First-principles data

| Formula | Symmetry | Method | Elastic Debye temperature [K] | experiment |
|---|---|---|---|---|
| Sc4SbAs3O12 | R3m | MACE-MPA-0+D3(BJ) (machine-learned potential) | 403.7 | - |
| Al4GaInSb6 | Cm | PET-OMAD-S (machine-learned potential) | 256.6 | - |
| Sr3SSe2 | P-3m1 | PBEsol | 286.4 | - |
| Li2BaAsP | Fmm2 | PBEsol | 366.7 | - |
| Hf2Ta3 | C2/m | PBEsol | 204.8 | Hf2Ta3 (alloy, Im-3m): Debye temperature = 170.9 K (calorimetric, T^3 term of low-temperature heat capacity) |
| Sr4PbS5 | I4/m | PBEsol | 299.2 | - |
| Ti2CrCo | P4/mmm | PBEsol | 471.8 | - |
| Pt3Ti5 | Cmmm | MACE-MPA-0 (machine-learned potential) | 227.1 | - |
| WHf5 | Cmmm | PET-MAD-S 1.6 (machine-learned potential) | 229.2 | - |
| CsPbBr3 (cesium lead bromide) | Cmcm | r²SCAN | 118.5 | - |
| ZnPb3S4 | Pm-3m | PBEsol | 249.3 | - |
| Mo4Ta2BC3 | Amm2 | PET-MAD-S 1.6 (machine-learned potential) | 450.6 | - |
| Tl2PdF6 | P-3m1 | LDA | 204.3 | - |
| RuTa2Si2 | C2/m | PBEsol | 413.9 | - |
| Nb10CuRh | C2/m | r²SCAN | 322.5 | - |
| Ga4Sr3 | Immm | PBEsol | 243.5 | - |
| Sc4BBrCl4 | C2/m | PBEsol | 343.0 | - |
| Y6GaTe5 | C2/m | PBEsol | 256.9 | - |
| Hf3SiO8 | Immm | r²SCAN | 543.5 | - |
| Cs2CaZn2Se3S | Cm | HSE06 | 203.5 | - |
| ordered Ga0.4Al0.6As0.6Sb0.4 | Imm2 | PET-OMAD-S (machine-learned potential) | 298.4 | - |
| Fe2LaPN | Cmcm | r²SCAN | 503.0 | - |
| ZrPd2Cu | I4/mmm | PBEsol | 351.4 | - |
| Ag2HPS4 | P1 | r²SCAN | 207.2 | - |